Computed values

Crystal, Symmetry, Case, experimental value, Theory, Remark, Highest optical phonon frequency at Γ [cm⁻¹]
cubic argentous oxide, Pn-3m, -, "highest zone-centre phonon 540 cm⁻¹ (powder, 300 K, far-infrared absorption)", PBEsol, without LO-TO splitting, 566
CuAl2-type Zr2Fe, -, "uniaxially strained by +1.5% along [100], zero transverse strain", -, PBEsol, without LO-TO splitting, 248
TiN (titanium mononitride), -, applied [110]–[001] shear of +3.6%, -, PET-OMAD-S (machine-learned potential), without LO-TO splitting, 538
Li2MnCoP2, P-4m2, "ε_biax = +1% in the (001) plane, all other strains zero", -, PBE, without LO-TO splitting, 404
ordered In0.25Ga0.25Al0.5N, I-4, at p = 7.5 GPa, -, PBEsol, without LO-TO splitting, 746
In3PAs2, I-4m2, +3% (001) biaxial strain, -, SevenNet-l3i5 (machine-learned potential), without LO-TO splitting, 301
ordered GeHf0.5Zr0.5O3, P4/mmm, -, -, SevenNet-0 (machine-learned potential), without LO-TO splitting, 859
ordered Ge0.125Si0.875, P-4m2, -1% (001) biaxial strain, -, PET-MAD-S 1.6 (machine-learned potential), without LO-TO splitting, 509
α-elemental tin, Fd-3m, at p = 6 GPa, "Sn (diamond cubic (alpha-Sn), Fd-3m): highest zone-centre phonon 198 cm⁻¹ (film, 300 K, Raman spectroscopy)", optB88-vdW, without LO-TO splitting, 212
Li2NCl, P-6m2, -, -, PET-MAD-S 1.6 (machine-learned potential), without LO-TO splitting, 1467
β-cristobalite silicon dioxide, Fd-3m, +1% (111) biaxial strain, "unstrained SiO2 (rutile (stishovite), P42/mnm): highest zone-centre phonon 967 cm⁻¹ (Raman scattering)", PBEsol, without LO-TO splitting, 1167
InS (indium(II) sulfide), R3m, -, "InS (Pnnm): highest zone-centre phonon 317.6 cm⁻¹ (single crystal, 300 K, Raman scattering)", PBE+D3(BJ), without LO-TO splitting, 289